Simulation summary

Compound; Space group; experimental value; Theory; Remark; Heat of formation [eV atom⁻¹]
SrCrO4; P21/c; formation enthalpy -1435 kJ/mol (monoclinic); HSEsol; -; -2.29
wolframite-type MgMoO4; -; MgMoO4 (C2/m): formation enthalpy -1400.8 kJ/mol (298 K); r²SCANh; -; -2.46
Fe2BP3O12; No. 176; -; r2SCAN meta-GGA; -; -2.20
tetragonal KCuF3; No. 140; -; vdW-DF-cx; -; -2.15
geikielite (MgTiO3); R-3; formation enthalpy -1570 kJ/mol (298 K, Kubaschewski's thermochemical tables); vdW-DF2; -; -3.32
monoclinic GaTe; No. 12; formation enthalpy -78 kJ/mol (298 K, calorimetry); BEEF-vdW, with its ensemble's spread; -; -0.38
phenacite (Be2SiO4); -; formation enthalpy -2143.1 kJ/mol (phenakite, 298 K); B3LYP; -; -3.07
demicheleite-(Cl) (BiSCl); -; formation enthalpy -207.5 kJ/mol (powder, 298 K, decomposition pressure measurements); DFT (PBE); it relaxed far from the starting structure; -0.67